Within LDA, AsSbSTe<sub>2</sub> (space group R3m) (at 4 gigapascals) (remark: without LO-TO splitting) is found to have a highest phonon wavenumber at q = 0 (without LO–TO splitting) of 228 cm^-1.

Within PET-OMat-S (machine-learned potential), PtPdSi<sub>2</sub> (space group P2<sub>1</sub>/m) (ε<sub>biax</sub> = -3% in the (010) plane, all other strains zero) (remark: without LO-TO splitting) is found to have a highest phonon wavenumber at q = 0 (without LO–TO splitting) of 420 cm^-1.

Within PET-MAD-S 1.6 (machine-learned potential), In<sub>2</sub>AuCl<sub>3</sub> (space group P-3m1) (remark: without LO-TO splitting) is found to have a highest phonon wavenumber at q = 0 (without LO–TO splitting) of 180 cm^-1.

manganese(II) iodide (space group P-3m1) was studied in rev-vdW-DF2 (remark: not the ground state; without LO-TO splitting), where its highest phonon wavenumber at q = 0 (without LO–TO splitting) equals 180 cm^-1.

KZnP (space group P6<sub>3</sub>/mmc) ((0001) biaxial strain, ε = +2%) was studied in revPBE (remark: without LO-TO splitting), where its highest phonon wavenumber at q = 0 (without LO–TO splitting) equals 264 cm^-1.

A two-dimensional crystal of AlBCO was studied in LDA (remark: without LO-TO splitting), where its highest phonon wavenumber at q = 0 (without LO–TO splitting) equals 1051 cm^-1.

BaTi<sub>2</sub>HfO<sub>6</sub> (space group P4/mmm) was studied in MACE-MPA-0 (machine-learned potential) (remark: without LO-TO splitting), where its highest phonon wavenumber at q = 0 (without LO–TO splitting) equals 777 cm^-1.

Within PBE, NiZrF<sub>6</sub> (space group Fm-3m) (remark: without LO-TO splitting) is found to have a highest phonon wavenumber at q = 0 (without LO–TO splitting) of 641 cm^-1.

LaSO (space group Cmce) (-1.5% [100] uniaxial strain) was studied in r2SCAN (remark: without LO-TO splitting), where its highest phonon wavenumber at q = 0 (without LO–TO splitting) equals 503 cm^-1. In experiments on unstrained LaSO (Cmce), the highest zone-centre phonon is 498 cm⁻¹ (powder, Raman).

Within PBEsol, ruthenium diboride (space group Pmmn) (-2.4% [100] uniaxial strain) (remark: without LO-TO splitting) is found to have a highest phonon wavenumber at q = 0 (without LO–TO splitting) of 854 cm^-1.

indium monotelluride (space group P6<sub>3</sub>/mmc) ([11-20] axis strained by +1.6%, remaining dimensions unchanged) was studied in PBE+D3(BJ) (remark: without LO-TO splitting), where its highest phonon wavenumber at q = 0 (without LO–TO splitting) equals 200 cm^-1.

manganese sulfide (space group Fm-3m) was studied in LDA (remark: without LO-TO splitting), where its highest phonon wavenumber at q = 0 (without LO–TO splitting) equals 277 cm^-1. Experiment gives MnS (rock salt, Fm-3m) a highest zone-centre phonon of 185 cm⁻¹ (infrared reflectance).

Within MACE-MPA-0 (machine-learned potential), Cu<sub>6</sub>SeTe<sub>5</sub> (space group Cm) (remark: without LO-TO splitting) is found to have a highest phonon wavenumber at q = 0 (without LO–TO splitting) of 226 cm^-1.

HfNbO4 (space group P-4m2) was studied in MACE-MPA-0 (machine-learned potential) (remark: without LO-TO splitting), where its highest phonon wavenumber at q = 0 (without LO–TO splitting) equals 603 cm^-1.

CoCu<sub>3</sub> (space group R-3m) was studied in PET-OMat-S (machine-learned potential) (remark: without LO-TO splitting), where its highest phonon wavenumber at q = 0 (without LO–TO splitting) equals 262 cm^-1.

GeSiO4 (space group Cmmm) (on the lattice of TiSiO4) was studied in PBE (remark: without LO-TO splitting), where its highest phonon wavenumber at q = 0 (without LO–TO splitting) equals 787 cm^-1.